{"compound": "MoGeC2", "space_group": "P3m1", "method": "DFT (LDA)", "DOS near EF (about ±0.2 eV) [states/eV per atom]": 0.425}
{"compound": "SnCdSSe", "space_group": "P4/mmm", "method": "DFT-PBE", "DOS near EF (about ±0.2 eV) [states/eV per atom]": 0.183, "average band velocity magnitude at EF [10⁵ m/s]": 7.132, "VRH shear modulus G [GPa]": 26.62, "Young's modulus E in the Hill approximation [GPa]": 69.06, "elastic stiffness constant C11 [GPa]": 85.77, "elastic stiffness constant C12 [GPa]": 53.14}
{"compound": "ZnCdTe2", "space_group": "R3m", "system": "+2.25% biaxial strain in the (0001) plane", "method": "bond-order (force field)", "E(ε) − E(0) [meV/atom]": 8.344, "average in-plane stress (σxx + σyy)/2 (tensile > 0) [GPa]": 1.851}
{"compound": "cristobalite-type boron orthophosphate", "method": "SevenNet-l3i5+D3(BJ) (machine-learned potential)", "V/N [Å^3/atom]": 10.6, "measured": "volume 10.38 Å³/atom (diffraction)"}
{"compound": "BiCsO2", "space_group": "C2/c", "method": "DFT-PBE", "lowest optical-branch frequency at the BZ center (negative for an imaginary mode) [cm^-1]": 40.99}
{"compound": "In3AlP4", "space_group": "P-43m", "system": "-1.2% biaxial strain in the (001) plane", "method": "DFT-r2SCAN", "remark": "without LO-TO splitting", "highest optical phonon frequency at Γ [cm^-1]": 404}
{"compound": "ZrPbS2F2", "space_group": "P4mm", "method": "DFT-PBEsol", "ΔHf [eV per atom]": -2.03}
{"compound": "w-aluminium nitride", "system": "uniaxial [11-20] strain of +1.6%", "method": "DFT-PBEsol", "remark": "without LO-TO splitting", "highest optical phonon frequency at Γ [cm^-1]": 711, "measured": "AlN (F-43m): highest zone-centre phonon 646 cm⁻¹ (film, infrared spectroscopic ellipsometry)"}
{"compound": "MoNbTa2P4", "space_group": "P3m1", "system": "+4.5% (0001) biaxial strain", "method": "WC", "DOS near EF (about ±0.2 eV) [states/eV per atom]": 0.281, "E(ε) − E(0) [meV/atom]": 53.29, "average in-plane stress (σxx + σyy)/2 (tensile > 0) [GPa]": 11.79}
{"compound": "LiZnVS4", "space_group": "I-4", "system": "at 0.5 GPa", "method": "PW91", "calculated band gap [eV]": 0.65}
{"compound": "ditantalum pentoxide", "space_group": "Pmm2", "system": "uniaxial [010] strain of +0.8%", "method": "PET-OMat-S+D3(BJ) (machine-learned potential)", "V/N [Å^3/atom]": 12.7, "measured": "unstrained Ta2O5 (Pmmm): volume 12.73 Å³/atom (diffraction)"}
{"compound": "Ti2PbBaO6", "space_group": "Pm", "method": "DFT-PBE", "hole effective mass mh* harmonically averaged over directions [m_0]": 0.611}
{"compound": "NiSi2", "space_group": "Fm-3m", "method": "DFT-PBEsol", "lowest optical-branch frequency at the BZ center (negative for an imaginary mode) [cm^-1]": 310.7}
{"compound": "VZr2Sc", "space_group": "Pmm2", "method": "DFT-PBEsol", "DOS near EF (about ±0.2 eV) [states/eV per atom]": 1.205, "average band velocity magnitude at EF [10⁵ m/s]": 2.180, "near-EF spin polarization [%]": 5.81, "maximum local spin moment [Bohr magnetons]": 1.206}
{"compound": "cubic strontium titanium trioxide", "space_group": "Pm-3m", "system": "-1% (111) biaxial strain", "method": "DFT-PBE", "calculated band gap [eV]": 1.80, "measured": "unstrained SrTiO3 (perovskite, Pm-3m): band gap 3.1 eV (indirect)"}
{"compound": "GaAlAs2", "space_group": "P3m1", "method": "PET-OMAD-S (machine-learned potential)", "remark": "without LO-TO splitting", "highest optical phonon frequency at Γ [cm^-1]": 348}
{"compound": "ordered Hg0.25Cd0.75S0.5Se0.5", "space_group": "P3m1", "method": "HSE06@PBE", "calculated band gap [eV]": 1.09}
{"compound": "Ga6P5As", "space_group": "Cm", "method": "DFT-r2SCAN", "V/N [Å^3/atom]": 20.6}
{"compound": "ordered Ga0.25Al0.75P0.25As0.75", "space_group": "R3m", "system": "biaxially strained by +2% in the (0001) plane, cell otherwise fixed", "method": "DFT-PBE", "nearest-neighbor distance averaged over all atoms [Å]": 2.472, "minimum first-shell coordination distance d_min of Al [Å]": 2.402, "maximum first-shell bond length around aluminum [Å]": 2.506}
{"compound": "Ag2Ga2SSe3", "space_group": "P3m1", "method": "PBE+D4", "remark": "doubtful: it includes the strain energy of another functional's geometry", "ΔHf [eV per atom]": -0.09}
{"compound": "Ni2FeGe", "space_group": "P4/mmm", "method": "DFT-PBEsol", "remark": "not the ground state", "magnetic moment per atom [μB/atom]": 0.59}
{"compound": "L21 SnRh2Mn", "method": "RPBE", "magnetic moment per atom [μB/atom]": 1.18, "measured": "saturation moment per atom 0.775 μB (L2_1)"}
{"compound": "Au3In4Sn2", "space_group": "P-3m1", "system": "+2.25% uniaxial strain along [0001], other dimensions held", "method": "r2SCAN+SOC", "DOS near EF (about ±0.2 eV) [states/eV per atom]": 0.332}
{"compound": "TiWCu4", "space_group": "F-43m", "method": "EAM (force field)", "V/N [Å^3/atom]": 13.2}
{"compound": "AuNi2Ir", "space_group": "Pmmm", "method": "DFT-PBE", "lattice parameter a [Å]": 2.734, "cell parameter along the b axis [Å]": 3.569, "c lattice constant [Å]": 5.581, "density ρ [g/cc]": 15.45, "nearest-neighbor distance averaged over all atoms [Å]": 2.577, "minimum first-shell coordination distance d_min of Ir [Å]": 2.573}
{"compound": "monoclinic Fe3Se4", "space_group": "C2/m", "system": "spins ferromagnetic", "method": "DFT-PBE", "ΔHf [eV per atom]": -0.22, "measured": "Fe3Se4 (C2/m): formation enthalpy -50.7 kcal/mol, or -0.314 eV/atom (298 K)"}
{"compound": "SnTiBa2O6", "space_group": "P4/mmm", "system": "external pressure of 10 GPa", "method": "DFT-PBEsol", "calculated minimum vertical band gap [eV]": 2.156}
{"compound": "ordered In0.75Al0.25As", "space_group": "R3m", "method": "DFT-PBEsol", "remark": "doubtful: so small a gap may close between the k-points", "calculated band gap [eV]": 0.05}
{"compound": "YSc2N3", "space_group": "Immm", "method": "DFT (LDA)", "VRH shear modulus G [GPa]": 152.6, "Young's modulus E in the Hill approximation [GPa]": 366.6, "ν_VRH": 0.201, "isotropic aggregate VP [km s⁻¹]": 8.927, "shear sound speed (polycrystalline) [km s⁻¹]": 5.459, "θD from the mean sound velocity [K]": 785.2}
{"compound": "alpha-cristobalite SiO2", "space_group": "P41212", "method": "HSE06@PBE", "calculated band gap [eV]": 7.37, "measured": "SiO2 (amorphous, fused silica): band gap 9.0 eV (298 K)"}
{"compound": "fcc copper", "method": "DFT (LDA)", "V/N [Å^3/atom]": 11.0, "measured": "volume 11.60 Å³/atom (diffraction)"}
{"compound": "SnSi5Ge6", "space_group": "Pmm2", "method": "DFT-PBEsol", "lattice parameter a [Å]": 3.976, "cell parameter along the b axis [Å]": 11.95, "c lattice constant [Å]": 5.627, "density ρ [g/cc]": 4.316, "nearest-neighbor distance averaged over all atoms [Å]": 2.413}